DFT results

Q: What does r2SCAN+rVV10 give for K2Ba3Sb3 (P63/mcm)?
A: The net magnetic moment μ is 0.00 Bohr magnetons per atom.

Q: What does r²SCAN give for Zr4AsN3 (#194) (rich: N)?
A: The surface energy of the most stable facet and termination in the N-rich limit is 1.30 J m-2.

Task: estimate the HSE result for CaSnAs (#129).
Answer: calculated VBM–CBM gap 0.00 eV

Q: What does r²SCAN give for the (20-1) facet of Na2Dy2Cu4Sc2S9 (#12)?
A: The E_surf is 0.65 J m-2.

Q: What does r²SCAN give for Sr2Cu3TaO6 (#193)?
A: The bulk modulus is 97 GPa.

Task: estimate the r²SCAN result for CsAsO3 (P21/c).
Answer: r2SCAN-calculated ε_inf 2.67

Q: What does r²SCAN give for HgZr4N3 (#194) (no spin)?
A: The density is 8.58 g/cm3, the cohesive energy per atom is 6.17 eV/atom and the DOS(EF) is 0.421 per eV per atom.

Q: What does a search for surface states (r2SCAN) give for Ba2GeSi7O18 (P1)?
A: The calculated intrusion of filled surface bands into the bulk gap is 0.35 eV.

Task: estimate the r²SCAN result for the (001) surface of KCuSnTe2 (Pnma).
Answer: E_surf 0.19 J m-2

Q: What does r²SCAN give for the (001) facet of LaNi2Ga (#51) (no spin)?
A: The work function is 3.07 eV.

Q: What does r2SCAN+rVV10 give for NaLiAl3SbTe4 (#44)?
A: The heat of formation is -0.67 eV/atom.

Q: What does r2SCAN+rVV10 give for MgCdSi2P4 (#7)?
A: The density is 3.14 g/cm3, the energy above the convex hull of competing phases is 2 meV per atom and the cohesive energy per atom is 3.78 eV/atom.

Task: estimate the r²SCAN result for AgMgZnAlTe4 (#82).
Answer: density 4.93 g/cm3, energy above the convex hull of competing phases 6 meV per atom and cohesive energy per atom 2.96 eV/atom

Task: estimate the r²SCAN result for Na2SnSe2S (#12).
Answer: heat of formation -0.97 eV/atom

Task: estimate the r²SCAN result for the (001) facet of Rb2Ba6CuTa3Nb6O30 (#10).
Answer: ΔE_ads(H2O) at a metal/metalloid cation site -0.96 eV, ΔE_ads(NH3) at a metal/metalloid cation site -1.17 eV and H2O adsorption energy minus NH3 adsorption energy on a metal/metalloid cation 0.21 eV

Q: What does r²SCAN give for Pt5Au3Al (#12)?
A: The average volume per atom is 15.8 Å³/atom.

Q: What does HSE06+D3 give for Ba2CuScO3Te (#129)?
A: The calculated lowest direct bandgap is 2.09 eV, the calculated band gap with SOC is 1.85 eV, the density is 6.39 g/cm3 and the energy above the convex hull of competing phases is -21 meV per atom.

Task: estimate the r2SCAN+rVV10 result for Ge2Ru2O9 (#8).
Answer: density 4.89 g/cm3 and cohesive energy per atom 4.96 eV/atom

Q: What does r²SCAN give for the (001) facet of beta-MoGe2?
A: The work function is 4.50 eV.

Task: estimate the r²SCAN result for Pt5Cu3P2 (#139).
Answer: net magnetic moment μ 0.00 Bohr magnetons per atom

Task: estimate the r²SCAN result for Zr6Hg6C5 (#164).
Answer: average volume per atom 17.6 Å³/atom

Task: estimate the PBEsol ΔSCF, scaled to measurement result for magnetoplumbite-type SrAl12O19.
Answer: estimated position of the lowest-energy 4f–5d absorption of trivalent cerium 4.87 eV

Q: What does r²SCAN give for NaLi5Ga7AlSb2Te12 (#1)?
A: The net magnetic moment μ is 0.00 Bohr magnetons per atom.

Task: estimate the HSE result for RaAg2GeS4 (#121).
Answer: net magnetic moment μ 0.00 Bohr magnetons per atom

Q: What does r²SCAN give for the (110) facet of CuVS3 (#20)?
A: The E_surf is 0.05 J m-2.

Q: What does r²SCAN give for Mo2Pt (#2) (no spin)?
A: The heat of formation is -0.08 eV/atom.

Task: estimate the r2SCAN+rVV10 result for MgHgCd2Se4 (I-42m).
Answer: average volume per atom 27.9 Å³/atom

Task: estimate the HSE result for Cd2(PO4)F (#58).
Answer: calculated VBM–CBM gap 4.29 eV

Task: estimate the r²SCAN result for the (111) facet of Ba5Nb2O9(O2) (#15).
Answer: E_surf 0.83 J m-2

Q: What does r²SCAN give for the neutral Co vacancy in WCo2Ru (#63) (Co-rich)?
A: The defect formation energy is 2.18 eV.

Q: What does r2SCAN+rVV10 give for the (110) facet of PtTe4 (#10)?
A: The work function is 4.80 eV.

Task: estimate the r²SCAN result for Nd2MgGe2 (#127).
Answer: bulk modulus 71 GPa